| Compound | Symmetry | System | Method | Remark | Result | experiment |
|---|---|---|---|---|---|---|
| Ni8CN | No. 225 | in the Fe8CN lattice | PBE | - | net moment 0.31 μB/atom | - |
| Sb3N5 | No. 63 | - | PBEsol | - | calculated smallest direct gap 0.384 eV | - |
| GeOHCl | No. 25 | - | PBE | - | energy of formation -0.78 eV/atom | - |
| CsMnF3 | No. 221 | in the RbMnF3 lattice | PBE+U | - | calculated band gap 5.03 eV | - |
| rutile TiO2 | No. 136 | at 7.5 GPa | Buckingham (force field) | - | volume 9.8 Å³/atom | TiO2 (P42/mnm) at ambient pressure: volume = 10.41 Å³/atom (diffraction) |
| Heusler LiPd2Ge | - | - | PET-MAD-S 1.6 (machine-learned potential) | - | volume 13.7 Å³/atom | - |
| ordered Ta0.25Nb0.75O2 | No. 65 | under uniaxial strain of -1% in the [001] direction | r2SCAN | - | volume 11.8 Å³/atom | - |
| In2GaAlO6 | No. 187 | - | WC | - | hole mass (harmonic mean over directions) 1.770 m_e | - |
| alpha-quartz SiO2 | P3221 | -2% uniaxial strain along [0001] | PBEsol | - | static permittivity 4.7 | unstrained SiO2 (quartz, P3121): static permittivity = 4.68 (single crystal) |
| ordered Zr0.8Ti0.2N | No. 12 | (001) biaxial strain, ε = +3% | PBE | - | volume 12.2 Å³/atom | - |
| α-HScO2 | - | - | rSCAN | doubtful | mean electron mass 2.10 m_e | - |
| ZnN2O6 | No. 205 | (110) biaxial strain, ε = -3% | PBEsol | - | density 3.080 g/cm³; mean distance to the nearest neighbour 1.349 Å; shortest distance from N to its first shell of neighbours 1.255 Å; longest distance from N to its first shell of neighbours 1.260 Å; strain normal to the (110) plane 3.143 % | - |
| HgGeBi2 | No. 156 | - | PET-MAD-S 1.6 (machine-learned potential) | - | shear modulus (Hill average) 7.81 GPa; Young's modulus (Hill average) 21.96 GPa; elastic constant C11 53.44 GPa; elastic constant C12 40.99 GPa; elastic constant C13 26.53 GPa; elastic constant C33 56.40 GPa | - |
| ordered Mg0.5Zn0.5O | No. 31 | under uniaxial strain of +3% in the [010] direction | mBJ | - | mean electron mass 0.42 m_e | - |
| In2NP | No. 156 | - | PET-MAD-S 1.6+D3(BJ) (machine-learned potential) | - | energy of formation -0.10 eV/atom | - |
| LuScO2Br2 | No. 99 | - | PBEsol | - | hole mass (harmonic mean over directions) 0.879 m_e | - |
| LiEuGdTe3 | Pnma | - | PBE+U | - | net moment 0.00 μB/atom | - |
| InGaAlN3 | P3m1 | -1.5% biaxial strain in the (0001) plane | PBEsol | - | strain normal to the (0001) plane 0.832 % | - |
| WMoGeSi3 | No. 38 | - | PBEsol | doubtful | density of states within about 0.2 eV of the Fermi level 0.105 states/eV per atom | - |
| WHfO4 | Pmn21 | on the lattice of WTiO4 | PBE | - | calculated band gap 0.00 eV | - |
| ordered PbS0.875Se0.125 | No. 10 | (001) biaxial strain, ε = -1.5% | r2SCAN | - | volume 26.6 Å³/atom | - |
| Ca2ZrPbO6 | No. 123 | - | HSE06@PBE | - | calculated smallest direct gap 3.630 eV | - |
| Ti4ZnSnN2 | No. 187 | - | LDA | - | lattice constant a 3.018 Å; lattice constant c 13.22 Å; density 6.426 g/cm³; mean distance to the nearest neighbour 2.245 Å; shortest distance from N to its first shell of neighbours 2.048 Å; longest distance from N to its first shell of neighbours 2.075 Å | - |
| Hf5P5O2 | C2/m | - | SevenNet-0 (machine-learned potential) | doubtful: it relaxed to a cell whose proportions differ from the given one's by over 8% | lowest optical phonon at the zone centre (negative if imaginary) 51.94 cm⁻¹ | - |
| TiSiC2 | No. 8 | at 3 GPa | HSE06+D3(BJ) | - | calculated smallest direct gap 1.695 eV | - |
| NaHg2NiF7 | No. 74 | - | PBE+U | - | energy of formation -2.00 eV/atom | - |
| Co3NiAl4 | No. 146 | under uniaxial strain of -1% in the [11-20] direction | MEAM (force field) | - | volume 12.3 Å³/atom | - |
| Fe3CoPd3 | No. 107 | - | PBEsol | - | density 10.13 g/cm³; mean distance to the nearest neighbour 2.525 Å; lattice constant a 2.686 Å; lattice constant c 24.80 Å; mean distance from the Pd site to its 12 nearest neighbours 2.684 Å | - |
| NaScF4 | No. 166 | - | SevenNet-0 (machine-learned potential) | - | bulk modulus 61 GPa | - |
| VMoSe5 | No. 107 | - | PET-OMAD-S (machine-learned potential) | - | lowest optical phonon at the zone centre (negative if imaginary) -25.71 cm⁻¹ | - |
| Mo2S3Se | - | sheet, +0.5% biaxial strain in its plane | GFN1-xTB (tight binding) | - | mean electron mass 0.54 m_e | - |
| LiBiTi2O6 | No. 146 | (0001) biaxial strain, ε = +2% | r2SCAN | - | strain normal to the (0001) plane -0.821 % | - |